compound  symmetry  system  theory  remark  result  measured
HfNbCo2Si2  Pmc21  -  SevenNet-0 (machine-learned potential)  without LO-TO splitting  highest Γ-point phonon frequency 379 cm^-1  -
Sc$_4$Mn$_2$Al$_2$Sn$_3$  Ibam, No. 72  -  PBE  -  max. atomic spin moment m$_s$ 3.230 μ_B  -
NiCu  Pm$\bar{3}$m, No. 221  -  vdW-DF-C09  doubtful: it includes the strain energy of another functional's geometry  relative energy E$_{rel}$ vs. the CuPt-type polymorph 74.96 meV atom⁻¹  -
LiNiIn4  I4/mcm  -  PBE  -  magnetization M 0.00 Bohr magnetons per atom  -
ordered Zr$_{0.5}$Ti$_{0.5}$  Pm$\bar{3}$m, No. 221  in the ZrRh lattice  PBE  -  mean distance to the closest neighbouring atom 2.853 Å; ⟨d⟩ from the Ti site to its 8 NNs 2.853 Å  -
LaCuS2  P21/c  -  PBE  -  computed band gap 1.26 eV  -
In$_2$Ge$_2$O$_7$  Fd$\bar{3}$m, No. 227  at 4.5 GPa  revPBE+D3(BJ)  -  average volume per atom 10.6 Å3/atom  In2Ge2O7 (C2/m) at ambient pressure: volume 12.73 Å³/atom (300 K, diffraction)
Sr2ZrTiO6  I4/m  -0.75% uniaxial strain along [110]  r2SCAN  doubtful  hole eff. mass (directional harmonic avg.) 1.924 m0  -
HfNbCN  P4/mmm, No. 123  -  LDA  -  average volume per atom 11.0 Å3/atom  -
cuprite (Cu$_2$O)  -  -  GLLB-SC  -  hole eff. mass (directional harmonic avg.) 0.664 m0  hole mass 0.58 m_e (cyclotron resonance)
GeSi$_3$C$_3$Sn  P3m1, No. 156  at 12 GPa  r2SCAN  -  relative volume change -7.285 %  -
PbCd$_2$S$_3$  Imm2, No. 44  -  PBE  doubtful  effective mass of electrons 0.46 m0  -